| crystal | space group | case | theory | remark | result | experiment |
|---|---|---|---|---|---|---|
| AgInTe2 | R-3m | - | LDA | - | average Fermi velocity 6.879 10⁵ m/s | - |
| InPdIrSc | No. 119 | - | PBEsol | - | lowest Γ-point phonon frequency excluding acoustic modes (imaginary reported as negative) 111.9 cm^-1 | - |
| β-Si3N4 | P63/m | +2% uniaxial strain along [0001] | SG4 | - | mean atomic volume 10.5 Å³ per atom | unstrained Si3N4 (P63/m): volume = 10.42 Å³/atom (diffraction) |
| Pd3Rh | No. 139 | - | r²SCAN | - | average Fermi velocity 3.932 10⁵ m/s; spin polarization around the Fermi energy -37.70 %; direction-averaged ρλ 8.184 10⁻¹⁶ Ω m²; resistivity–mean free path product in the basal plane 7.278 10⁻¹⁶ Ω m²; ρλ along the c-axis 10.90 10⁻¹⁶ Ω m² | - |
| Pd5PtGeSi2 | No. 38 | - | PBEsol | without LO-TO splitting | highest optical phonon frequency at Γ 383 cm^-1 | - |
| Rb2TiF4Cl2 | C2/m | - | r²SCAN | doubtful | reciprocal of the direction-averaged inverse hole effective mass 4.896 mₑ | - |
| Si | Ia-3 | -1.5% uniaxial strain along [001] | SG4 | - | mean atomic volume 17.5 Å³ per atom | unstrained Si (Ia-3): volume = 18.26 Å³/atom (diffraction) |
| V2Zr4CN5 | No. 156 | - | PET-OMAD-S (machine-learned potential) | without LO-TO splitting | highest optical phonon frequency at Γ 687 cm^-1 | - |
| ZnMgRbBO3Br2 | No. 146 | - | SevenNet-l3i5 (machine-learned potential) | - | lowest Γ-point phonon frequency excluding acoustic modes (imaginary reported as negative) 32.86 cm^-1 | - |
| CuNiRhTa | No. 119 | - | optB88-vdW | - | DOS within ~0.2 eV of E_F 0.470 states/eV per atom; average Fermi velocity 4.567 10⁵ m/s | - |
| Ga7P2As2Sb3 | No. 160 | - | PET-OMat-S (machine-learned potential) | - | elastic tensor component C44 29.87 GPa; ν (Hill average) 0.245; Vickers hardness (empirical model) 4.986 GPa; v_L (polycrystal) 4.449 km/s; polycrystalline transverse sound velocity 2.584 km/s; Debye temperature from elastic constants 289.9 K | - |
| monoclinic NbAlO4 | - | uniaxial strain ε = -1.5% along [010] | r²SCAN | - | cell parameter a 12.21 Å; b-axis lattice constant 3.710 Å; cell parameter along the c axis 6.503 Å; ρ 4.359 g/cm³; average nearest-neighbour interatomic distance 1.855 Å; distance from O to its farthest first-shell neighbor 2.216 Å | NbAlO4 (C2/m): a = 12.156, b = 3.735, c = 6.489 Å (X-ray powder diffraction, on the paper's own axes) |